| Crystal | Space group | Case | Theory | Remark | Result | measured |
|---|---|---|---|---|---|---|
| h-boron nitride | - | -4.5% equibiaxial strain in (0001), other strain components zero | HSE06@PBE | - | computed smallest direct gap 5.289 eV | BN (hexagonal (layered), P63/mmc): smallest direct gap 6.42 eV (film, 300 K, photocurrent excitation spectroscopy) |
| Co2PtNi | Amm2 | -4.5% biaxial strain in the (100) plane | DFT (PBEsol) | - | lattice constant a 4.233 Å; lattice constant b 4.915 Å; lattice constant c 8.459 Å; density 14.02 g/cm³; mean distance to the nearest neighbour 2.399 Å; shortest distance from Ni to its first shell of neighbours 2.395 Å | - |
| C5H12Cl2N4OZn | P-1 | - | DD-PBE0 | - | computed band gap 7.74 eV | - |
| cadmium manganese selenide (CdMnSe2) | Cm | (001) in-plane biaxial strain of -0.8% | DFT (PBEsol) | doubtful | hole mass (harmonic mean over directions) 0.427 m_e | - |
| lithium rhenium hydride (Li3ReH6) | Fm-3m | - | SCAN | - | computed band gap 0.00 eV | - |
| SrPdNiAl5 | Imm2 | - | r2SCAN meta-GGA | - | elastic Debye temperature 435.4 K | - |
| tantalum rhenium telluride (TaReTe4) | Pmmn | - | sX-LDA | - | computed smallest direct gap 0.985 eV | - |
| boron monosulfide | Fmm2 | - | HSE06+D3 | - | computed band gap 3.06 eV | BS (rhombohedral layered r-BS, R-3m): band gap 3.1 eV (powder, 300 K, UV-visible absorption spectroscopy) |
| magnesium zinc oxide (MgZnO2) | Pmmn | - | DFT (PBEsol) | - | hole mass (harmonic mean over directions) 1.384 m_e | - |
| C12H24MnN6O2S4 | P2_1/c | pressure: 4 GPa | r2SCAN+D3(BJ) | - | largest spin moment on one atom 4.262 μB | - |
| Y3Ni4Zn2 intermetallic | C2/m | constrained to the Sc3Ni4Zn2 lattice | HSE06 hybrid DFT | - | density of states within about 0.2 eV of the Fermi level 0.390 states/eV per atom | - |
| beryllium zinc tin arsenide (BeZnSn2As4) | I-42m | - | MACE-MPA-0 (machine-learned potential) | - | elastic constant C44 36.20 GPa; Poisson's ratio (Hill average) 0.308; longitudinal speed of sound in a polycrystal 4.433 km/s; transverse speed of sound in a polycrystal 2.334 km/s; elastic Debye temperature 267.8 K | - |
| perfluoropentacene | P2_1/c | (010) in-plane biaxial strain of -3% | r2SCAN+rVV10 | - | volume 10.3 Å³ per atom | unstrained C22F14 (P21/c): volume 11.07 Å³/atom (173 K, diffraction) |
| hexagonal Ge2Bi2Te5 | P-3m1 | -2.4% biaxial strain in the (0001) plane | r2SCAN+rVV10 | - | mean electron mass 0.16 electron masses | - |
| gadolinium potassium sulfide (GdKS2) | R-3m | - | DFT-LDA | - | largest spin moment on one atom 6.910 μB | - |
| Ag3CoCu6Al2 intermetallic | Cm | - | r2SCAN meta-GGA | - | computed band gap 0.00 eV | - |
| Si3Ge4 | C2/m | at 2 GPa | DFT-LDA | - | computed band gap 0.43 eV | - |
| Au4Ga | I-42m | - | r2SCAN meta-GGA | - | volume 18.9 Å³ per atom | - |
| GaAl4N2P3 | I-4m2 | - | PET-OMAD-S (machine-learned potential) | without LO-TO splitting | top optical phonon 579 cm⁻¹ | - |
| MgCo2 intermetallic | Fd-3m | - | DFT (PBEsol) | - | energy of formation 0.03 eV per atom | - |
| cesium hexafluoroosmate(V) | R-3m | -0.5% [1-100] uniaxial strain | OFR2 | doubtful | hole mass (harmonic mean over directions) 8.992 m_e | - |
| Ag3LaZr2 intermetallic | P4/mmm | - | SevenNet-l3i5 (machine-learned potential) | - | volume 22.9 Å³ per atom | - |
| As2Mo2P | Amm2 | - | HSE06 hybrid DFT | - | computed band gap 0.00 eV | - |
| As2C2F12N2Te4 | P2_1/c | pressure: 4 GPa | r2SCAN+D3(BJ) | - | longest distance from C to its first shell of neighbours 1.155 Å; change in volume -14.49 % | - |